{"compound": "Hf2ZrSe4Te2", "space_group": "C2/m", "method": "PBE+D3(BJ)", "volume per atom [A^3/atom]": 26}
{"compound": "ordered Mg0.5Zn0.125Hg0.375Se0.25Te0.75", "space_group": "Cm", "method": "PBE", "volume per atom [A^3/atom]": 33}
{"compound": "HgZn4S3Te2", "space_group": "R3m", "method": "PBEsol", "remark": "doubtful: the k-mesh, or the interpolation on it, may be too coarse", "volume per atom [A^3/atom]": 24}
{"compound": "LaAl4", "space_group": "I4/mmm", "method": "PBE", "volume per atom [A^3/atom]": 21}
{"compound": "PtTe2", "space_group": "C2/m", "observed": "PtTe2 (P-3m1): volume = 24.43 Å³/atom (diffraction)", "method": "PBE", "volume per atom [A^3/atom]": 26}
{"compound": "ordered Hf0.5Zr0.5O2", "space_group": "I4_1/a", "method": "PBE", "volume per atom [A^3/atom]": 11}
{"compound": "Zn3Ge", "space_group": "I4/mmm", "method": "PBE", "volume per atom [A^3/atom]": 16}
{"compound": "wurtzite AlN", "space_group": "P63mc", "observed": "volume = 10.43 Å³/atom (diffraction)", "method": "PET-OMAD-S (machine-learned potential)", "volume per atom [A^3/atom]": 10}
{"compound": "ordered SnS1.5Se0.5", "space_group": "P2_1/m", "method": "rev-vdW-DF2", "volume per atom [A^3/atom]": 24}
{"compound": "MgAl", "space_group": "P2/m", "method": "PBEsol", "volume per atom [A^3/atom]": 19}
{"compound": "SrGaSiH", "space_group": "P3m1", "observed": "volume = 19.00 Å³/atom (diffraction)", "method": "r²SCAN", "volume per atom [A^3/atom]": 19}
{"compound": "IrCo4", "space_group": "C2/m", "method": "PBE", "volume per atom [A^3/atom]": 12}
{"compound": "Co5Ni", "space_group": "P2/m", "method": "MEAM (force field)", "volume per atom [A^3/atom]": 11}
{"compound": "TiO2-II", "observed": "TiO2 (P42/mnm): volume = 10.41 Å³/atom (diffraction)", "method": "PBEsol", "volume per atom [A^3/atom]": 10}
{"compound": "ScAlO3", "space_group": "R-3c", "observed": "ScAlO3 (Pnma): volume = 9.30 Å³/atom (283 K, diffraction)", "method": "PBE", "volume per atom [A^3/atom]": 10}
{"compound": "ordered Sn0.5Ge0.5SSe", "space_group": "P2/m", "method": "PBE+D3(BJ)", "volume per atom [A^3/atom]": 22}